* CaF₁₂Sb₂, neutral F vacancy defect (site 1 of 6) in a sheet, 30-atom supercell, referenced to the pure elements: DFT-LDA (remark: doubtful: it includes the strain energy of another functional's geometry) formation enthalpy 3.40 eV
* beta-cadmium(II) oxalate, Si incorporated on the C sublattice, substitution level 1/8: HSEsol calculated maximum gap around the Fermi energy 4.345 eV, calculated energy of the lowest unoccupied state relative to the highest occupied state 4.345 eV
* AgAu₄Cu₃Sn₄ in C2/m, no. 12, (010) face, 13.1 Å slab: HSE06 hybrid DFT (remark: doubtful: the k-mesh, or the interpolation on it, may be too coarse) work function 4.64 eV
* ClH₄InNa₂O₄ in P4/nmm, no. 129: r2SCAN meta-GGA atomic volume 13.0 Å³/atom
* Mo₈NbW₃ in Cmmm, no. 65, (010) face, 14.1 Å slab: vdW-DF D(E) averaged from about 0.2 eV below to about 0.2 eV above E_F 0.726 states/eV per atom
* Rb₂S₄SeTe in P1, no. 1: DD-PBE0 calculated electronic band gap 2.22 eV
* Ga₃RhSn₂Y₃, (10-10) thin film, slab thickness of about 12 Å, indexed in the ordered cell, Sn atoms nearest the surface replaced with Ge: r2SCAN meta-GGA work function 3.16 eV
* Co₂Ni₂Pd in R-3m, no. 166, (10-11) face, 6.6 Å slab: r2SCAN meta-GGA surface energy 2.18 J m-2
* Mn₂O₆Ti in P-31m, no. 162: r2SCAN meta-GGA (remark: not the ground state) a-axis lattice constant 4.782 Å, unit cell dimension c 4.300 Å
* dilithium peroxide (LiO) in P4₂/mnm, no. 136, neutral Li vacancy defect, simulation box of 32 atoms: TASK calculated maximum gap around the Fermi energy 4.253 eV, calculated energy of the lowest unoccupied state relative to the highest occupied state 0.000 eV [measured: undoped LiO (P63/mmc): optical gap = 3.0 eV (powder, 295 K, UV/Vis diffuse reflectance)]
* Hf4ZrRh in P4/mmm, Y substituting for Hf (12-fold site), 25% Y: r2SCAN meta-GGA D(E) averaged from about 0.4 eV below to about 0.4 eV above E_F 1.236 states/eV per atom
* Au₄BaLa in P6/mmm, no. 191, (11-20) face, 4.8 Å slab: r2SCAN meta-GGA (remark: doubtful) D(E) averaged from about 0.2 eV below to about 0.2 eV above E_F 0.441 states/eV per atom